formula & symmetry & case & experiment & functional & remark & result \\
\hline
Mn2CoNi5 & Pmmm & - & - & MEAM (force field) & - & mean atomic volume 11.3 Å3/atom \\
Zn6S5Se & P-4m2 & - & - & PET-OMAD-S+D3(BJ) (machine-learned potential) & - & mean atomic volume 19.1 Å3/atom \\
ordered Hg$_{0.125}$Zn$_{0.875}$Se$_{0.125}$Te$_{0.875}$ & Pm, #6 & [001] axis strained by +2%, remaining dimensions unchanged & - & DFT (PBE) & - & hole effective mass (harmonic mean over directions) 0.156 m_e; elastic strain energy 2.871 meV per atom; σ (uniaxial, tension positive) 1.637 GPa \\
PbGe3Si2N8 & Pm & - & - & HSE06@PBE & - & computed band gap 2.38 eV \\
hexagonal yttrium orthoaluminate & - & (11$\bar{2}$0)-plane biaxial strain: +4.5% & unstrained YAlO3 (P63/mmc): volume 12.34 Å³/atom (diffraction) & DFT (PBE) & - & mean atomic volume 12.6 Å3/atom \\
VRe$_{4}$ & Fmmm, #69 & - & - & r2SCAN+rVV10 & - & computed band gap 0.00 eV \\
BaSiN$_{2}$ & P$\bar{6}$m2, #187 & - & - & optB88-vdW & doubtful: it includes the strain energy of another functional's geometry & formation energy from the elements 0.97 eV/atom \\
NbMoSe$_{3}$Te & P3m1, #156 & - & - & PBE+D3(BJ) & - & D(E) averaged from about 0.4 eV below to about 0.4 eV above E$_{F}$ 0.430 states/eV per atom; degree of spin polarisation around E$_{F}$ -3.23 %; maximum atom-resolved spin moment 0.262 Bohr magnetons \\
ordered WS$_{0.5}$Se$_{1.5}$ & - & nanosheet, +1.6% in-plane uniaxial strain perpendicular to the shortest lattice vector & - & TPSS & doubtful & CBM depth below vacuum 3.85 eV \\
Pd2Pt3 & I4/mmm & - & - & r2SCAN meta-GGA & - & D(E) averaged from about 0.2 eV below to about 0.2 eV above E$_{F}$ 1.873 states/eV per atom \\
Au$_{3}$Cd & Fm$\bar{3}$m, #225 & - & Au3Cd (P4/mmm): volume 17.46 Å³/atom (diffraction) & TPSS & - & mean atomic volume 18.1 Å3/atom \\
HgGaTe2 & P-6m2 & - & - & r2SCAN+D3(BJ) & doubtful: it includes the strain energy of another functional's geometry & formation energy from the elements -0.12 eV/atom \\
TiWCo$_{4}$ & F$\bar{4}$3m, #216 & uniaxially strained by -3% along [110] & - & MACE-MPA-0 (machine-learned potential) & - & elastic strain energy 7.969 meV per atom; σ (uniaxial, tension positive) -6.975 GPa \\
Ni$_{2}$CuZn$_{3}$ & P4/mmm, #123 & (110)-plane biaxial strain: -1% & - & AM05 & - & D(E) averaged from about 0.2 eV below to about 0.2 eV above E$_{F}$ 0.354 states/eV per atom \\
CdI2-type vanadium ditelluride & - & uniaxially strained by +1% along [0001] & - & DFT-LDA & - & computed band gap 0.00 eV \\
L10 NiFe & P4/mmm & +0.8% uniaxial strain along [001] & - & SevenNet-0 (machine-learned potential) & without LO-TO splitting & highest optical phonon frequency at Γ 282 1/cm \\
21R-silicon carbide & R3m, #160 & uniaxially strained by +0.75% along [0001] & unstrained SiC (P3m1): volume 10.33 Å³/atom (diffraction) & SevenNet-0 (machine-learned potential) & - & mean atomic volume 10.5 Å3/atom \\
CoBr2 & - & sheet, on the lattice of CoCl2 & - & r2SCAN meta-GGA & - & maximum atom-resolved spin moment 2.566 Bohr magnetons \\
Ti$_{2}$GeO$_{6}$ & C2, #5 & - & - & DFT (PBEsol) & - & nearest-neighbor distance averaged over all atoms 1.771 Å; lattice constant b 5.596 Å; ⟨d⟩ from the Ti site to its 4 NNs 1.809 Å \\
gallium(II) telluride & - & nanosheet, in-plane ε$_{xx}$ = ε$_{yy}$ = -1% & - & DFT-LDA & - & hole effective mass (harmonic mean over directions) 0.328 m_e \\
diphosphorus pentoxide & Fdd2, #43 & - & P2O5 (amorphous): optical gap 8.6 eV (UV absorption edge) & r2SCAN meta-GGA & - & computed band gap 6.14 eV \\
LaSF & P4/nmm & - & optical gap 2.8 eV (at an unstated temperature) & HSE06 hybrid DFT & - & computed lowest direct bandgap 2.316 eV \\
Co10NiCu & P3m1 & - & - & MACE-MPA-0 (machine-learned potential) & - & formation energy from the elements 0.02 eV/atom \\
ordered Si$_{2.5}$Ge$_{0.5}$C$_{2}$ & I$\bar{4}$, #82 & +1% biaxial strain in (001), no Poisson relaxation & - & DFT (PBE) & - & elastic strain energy 2.951 meV per atom; average in-plane stress (σ$_{xx}$ + σ$_{yy}$)/2 (tensile > 0) 3.803 GPa \\